First-principles data

| Compound | Symmetry | System | experiment | Functional | Remark | Calculated band gap E_g [eV] |
|---|---|---|---|---|---|---|
| HfGeSn2Se8 | P-1 | on the lattice of HfZrSn2Se8 | - | HSE06+D3(BJ) | doubtful | 0.29 |
| NaLiAgF6 | P-31c, No. 163 | - | - | PBEsol+U | - | 0.00 |
| GaAl4AsSb4 | Imm2 | - | - | B3LYP | - | 1.66 |
| GeSe | P63/mmc, No. 194 | - | GeSe (Pnma): band gap = 1.2 eV (optical) | HISS | - | 0.00 |
| SnGaCl5 | Immm | - | - | HSE06 | - | 2.17 |
| AgTaNbSb3 | I212121, No. 24 | in the unit cell of CuTaNbSb3 | - | PBEsol | - | 0.00 |
| MoWCo4Ni2 | Cmmm | +1.2% biaxial strain in the (010) plane | - | v2-sregTM | - | 0.00 |
| Ag6SeO6 | R-3 | - | - | EV93 | - | 0.16 |
| Ti2Sn2S5Se3 | P3m1, No. 156 | in the unit cell of Hf2Sn2S5Se3 | - | rev-vdW-DF2 | - | 0.26 |
| MoPtTi | Cmmm, No. 65 | - | - | HSE06 | - | 0.00 |
| BaRhWO6 | P312 | - | - | PBEsol+DMFT | - | 0.00 |
| Mo2ZrSnS8 | P2/m, No. 10 | - | - | HSE06 | - | 0.00 |
| W4CuAgGa2 | Pm, No. 6 | (001) biaxial strain, ε = +3% | - | HSEsol | - | 0.00 |
| Na2AgTlF6 | R3, No. 146 | (11-20) biaxial strain, ε = -3% | - | B3LYP | - | 3.07 |
| Hg3ZnS2Se2 | Cmm2 | -1% uniaxial strain along [100] | - | mBEEF | - | 0.20 |
| Mg2Ga2S5 | P-3m1 | +1% biaxial strain in the (0001) plane | - | r²SCAN+D3(BJ) | - | 1.77 |
| TaCo6Si5 | Cmmm | at 6 GPa | - | mBEEF | - | 0.00 |
| epsilon-MoO3 | - | uniaxial [100] strain of +3% | unstrained MoO3 (orthorhombic alpha-MoO3, Pnma): band gap = 3.2 eV | rev-vdW-DF2 | - | 2.28 |
| Mg4Sb2N | I4/mmm, No. 139 | - | - | HSE06 | - | 0.00 |
| CsAs4N3O6 | P6/mmm, No. 191 | - | - | DD-r²SCANH | - | 5.36 |
| SeO2 | Pmc21, No. 26 | (010) biaxial strain, ε = +2% | - | HSE06+D3 | - | 4.99 |
| Ir4CuAuZn6 | C2/m, No. 12 | ordered, space group C2/m | - | HSE06 | - | 0.00 |
| Sc2V3Fe | P63/mmc | - | - | HSE06 | - | 0.00 |
| BiOI | - | two-dimensional (2D) nanosheet, biaxial strain ε_∥ = +0.75% | - | LDA | - | 1.49 |
| NbPdSi | Pnma, No. 62 | (010) biaxial strain, ε = -1.2% | - | optB88-vdW | - | 0.00 |
| KAgHgS2 | P-1, No. 2 | - | - | LDA | - | 0.24 |
| PtNb2S6 | P-1 | Cm order | - | r²SCAN+D3(BJ) | - | 0.00 |
| Ga3AlN3P | R3m, No. 160 | (0001)-plane biaxial strain: -1.5%, cell clamped out of plane | - | HSE06 | - | 0.89 |
| Sn2SSe | - | two-dimensional (2D) nanosheet, biaxial strain ε_∥ = +1.5% | - | PBE0@PBE | - | 1.98 |
| Be2CuScTe4 | Fmm2 | - | - | HSE06 | - | 2.02 |
| Cu4Sn2SeSTe4 | Cm, No. 8 | in the unit cell of Cu4Ge2SeSTe4 | - | HSE06 | - | 0.00 |
| CrMn3Te8 | R-3m, No. 166 | - | - | BEEF-vdW | - | 0.00 |